{"formula": "monoclinic CaGd2Te4", "sg": "C2/m", "xc": "HSE06", "calculated smallest valence-to-conduction band separation at the same k-point [eV]": 1.95}
{"formula": "monoclinic RbGaI3", "sg": "P2_1/c", "case": "(011) facet", "xc": "r²SCAN", "ionization energy [eV]": 5.80}
{"formula": "tetragonal GaSn2Bi", "sg": "I-42d", "xc": "r2SCAN+rVV10, with independent particles", "k (film, λ = 193 nm)": 1.97, "real part of the film's complex refractive index at 193 nm": 0.69}
{"formula": "PtIrO4", "sg": "Cmmm", "xc": "r²SCAN", "remark": "the magnetic order is undecided", "highest magnetic moment on any atom [Bohr magnetons]": 0.38, "μ_0M [T]": 0.00, "modulus of the electron spin polarization P(E_F) [%]": 0.00, "energetic preference for ferromagnetism over the lowest-lying alternative ordering [meV per magnetic atom]": -3}
{"formula": "MoN2", "sg": "P-6m2", "xc": "r²SCAN", "volumetric mass density [g cm⁻³]": 7.26, "decomposition energy ΔE_d (compound minus competing phases) [meV per atom]": 41, "E_coh per atom [eV atom⁻¹]": 5.47}
{"formula": "rhombohedral double perovskite lanthanum nickel manganite", "xc": "HSE06", "calculated smallest valence-to-conduction band separation at the same k-point [eV]": 3.31}
{"formula": "joséite-B (Bi4Te2S)", "xc": "r2SCAN+D4", "atomic volume [A^3/atom]": 33.0}
{"formula": "monoclinic germanium(IV) sulfate", "sg": "C2/c", "xc": "r2SCAN+rVV10", "lattice thermal conductivity along the a axis at room temperature from the Boltzmann transport equation with r2SCAN [W/m-K]": 2.86, "b-axis lattice thermal conductivity at room temperature from the Boltzmann transport equation with r2SCAN [W/m-K]": 1.05, "c-axis lattice thermal conductivity at room temperature from the Boltzmann transport equation with r2SCAN [W/m-K]": 6.69, "thermal-conductivity-weighted median phonon mean free path at room temperature from r2SCAN BTE calculations [nm]": 11.9, "average LTC at room temperature excluding isotope scattering, from r2SCAN Boltzmann transport calculations [W/m-K]": 2.84, "four-phonon contribution to the total scattering rate of heat-carrying phonons at room temperature (BTE, r2SCAN) [%]": 21.5}
{"formula": "orthorhombic Mo2IrB2", "sg": "Pnnm", "xc": "r²SCAN", "formation energy from the elements [eV atom⁻¹]": -0.43}
{"formula": "tetragonal LiY4Al3", "sg": "I4/mmm", "xc": "r²SCAN", "principal plasma energy ratio ħω_p,mid/ħω_p,max": 0.72, "flat-surface solar absorptance [%]": 45, "visible light transmittance of a film 10 nm thick [%]": 22, "localized surface plasmon resonance quality factor −ε_1/ε_2 at 633 nm": 0.08, "reflectance R at λ = 633 nm [%]": 59, "633 nm reflectivity contrast between light polarizations [points]": 9}
{"formula": "hexagonal CaNi2Al", "sg": "P6_3/mmc", "xc": "r2SCAN, quasi-harmonic to first order", "average linear CTE at room temperature (r2SCAN) [ppm/°C]": 11.82, "thermodynamic Gruneisen parameter γ_th at room temperature from the r2SCAN meta-GGA": 1.06, "thermal pressure coefficient αK_T at room temperature calculated with r²SCAN [MPa/K]": 2.28, "α_a (300 K, r2SCAN) [ppm/°C]": 8.2, "α_b (300 K, r2SCAN) [ppm/°C]": 8.2, "axial thermal expansivity (1/c)(dc/dT) at room temperature from the r2SCAN meta-GGA [ppm/°C]": 19.0}
{"formula": "trigonal CeTh2S3", "sg": "P-3m1", "xc": "r²SCAN", "inverse absorption coefficient α⁻¹ at 30.4 nm from time-dependent density functional theory [nm]": 24.4, "inverse absorption coefficient α⁻¹ at 58.4 nm from time-dependent density functional theory [nm]": 9.9, "reflectivity at 30.4 nm (TDDFT) [%]": 1.58, "reflectivity at 58.4 nm (TDDFT) [%]": 7.6}
{"formula": "orthorhombic K2PtO2", "sg": "Immm", "xc": "strained cells' levels (r2SCAN, without spin-orbit coupling)", "hole deformation potential Ξ_h [eV]": 1.4}
{"formula": "cubic BiNiSe", "sg": "P2_13", "xc": "HSE06, intrinsic part, bands filled at 300 K", "remark": "without its moments", "spin Hall conductivity (HSE06) [ħ/e S/cm]": 477, "unconventional spin Hall conductivity (HSE06, spin polarisation along the spin flow) [ħ/e S/cm]": 1}
{"formula": "Sr3MgSi2O8", "sg": "C2/c", "xc": "r²SCAN", "calculated band gap E_g [eV]": 5.62, "experiment": "Sr3MgSi2O8 (monoclinic P21/a, P21/c): band gap = 5.96 eV (powder, diffuse reflectance spectroscopy)"}
{"formula": "tetragonal TiNiIr2", "sg": "P4/mmm", "xc": "r²SCAN", "atomic volume [A^3/atom]": 13.4}
{"formula": "monoclinic KAgZrTe3", "sg": "P2_1/m", "xc": "r2SCAN+rVV10", "atomic volume [A^3/atom]": 30.6}
{"formula": "cubic Ga4SbAs3", "sg": "P-43m", "xc": "r2SCAN+rVV10", "volumetric mass density [g cm⁻³]": 5.41, "decomposition energy ΔE_d (compound minus competing phases) [meV per atom]": 29, "E_coh per atom [eV atom⁻¹]": 3.36}
{"formula": "rhombohedral Ho3ScO6", "sg": "R-3", "xc": "r²SCAN", "volumetric mass density [g cm⁻³]": 7.62, "decomposition energy ΔE_d (compound minus competing phases) [meV per atom]": -7}
{"formula": "orthorhombic BaSrZnP2", "sg": "Cmc2_1", "xc": "r2SCAN+rVV10", "largest eigenvalue of κ_lat (r2SCAN, phonon BTE, T = 300 K) [W/m-K]": 2.37}
{"formula": "orthorhombic VW3", "sg": "Immm", "case": "(010) facet", "xc": "r²SCAN", "specific surface energy [J/m2]": 3.44}
{"formula": "chalcopyrite zinc silicon arsenide", "case": "gap: HSE06, wavelength: 589, thickness: 500", "xc": "an independent-particle absorption spectrum (r2SCAN, shifted to HSE06's gap)", "calculated absorption onset offset E_onset − E_g [eV]": 0.58, "optical constant n at 589 nm": 3.69, "birefringence at a wavelength of 589 nm": 0.081, "experiment": "refractive index = 3.1 (experimental value quoted from a compilation)"}
{"formula": "monoclinic Hg2Cd2ZnTe5", "sg": "C2", "case": "temperature: 300", "xc": "r2SCAN+rVV10", "largest eigenvalue of κ_lat (r2SCAN, phonon BTE, T = 300 K) [W/m-K]": 0.92, "average LTC at room temperature excluding isotope scattering, from r2SCAN Boltzmann transport calculations [W/m-K]": 0.89, "four-phonon contribution to the total scattering rate of heat-carrying phonons at room temperature (BTE, r2SCAN) [%]": 30.9, "thermal-conductivity-weighted median phonon mean free path at room temperature from r2SCAN BTE calculations [nm]": 66.2, "lattice thermal conductivity along the a axis at room temperature from the Boltzmann transport equation with r2SCAN [W/m-K]": 0.90, "b-axis lattice thermal conductivity at room temperature from the Boltzmann transport equation with r2SCAN [W/m-K]": 0.83}
{"formula": "trigonal InAlN2", "sg": "P3m1", "case": "temperature: 300", "xc": "r²SCAN", "largest eigenvalue of κ_lat (r2SCAN, phonon BTE, T = 300 K) [W/m-K]": 98.34, "average LTC at room temperature excluding isotope scattering, from r2SCAN Boltzmann transport calculations [W/m-K]": 89.89, "four-phonon contribution to the total scattering rate of heat-carrying phonons at room temperature (BTE, r2SCAN) [%]": 5.2, "thermal-conductivity-weighted median phonon mean free path at room temperature from r2SCAN BTE calculations [nm]": 234.1, "lattice thermal conductivity along the a axis at room temperature from the Boltzmann transport equation with r2SCAN [W/m-K]": 98.34, "b-axis lattice thermal conductivity at room temperature from the Boltzmann transport equation with r2SCAN [W/m-K]": 98.34}